DFT results

Compound; Space group; Functional; Elastic constant C33 [GPa]; Elastic constant C44 [GPa]; Elastic constant C66 [GPa]; observed
rock-salt hafnium nitride; Fm-3m, #225; GGA-PBEsol; 633; 121; 121; C44 150 GPa (295 K, neutron scattering)
BN; F-43m; PBE0; 841; 482; 482; C44 480 GPa
RTP (rubidium titanyl phosphate); -; revTPSS; 162; 55.2; 44.8; -
pyrochlore yttrium dititanate; -; BLYP; 322; 87.5; 87.5; C44 97.2 GPa (at room temperature, by resonant ultrasound spectroscopy, on a single crystal)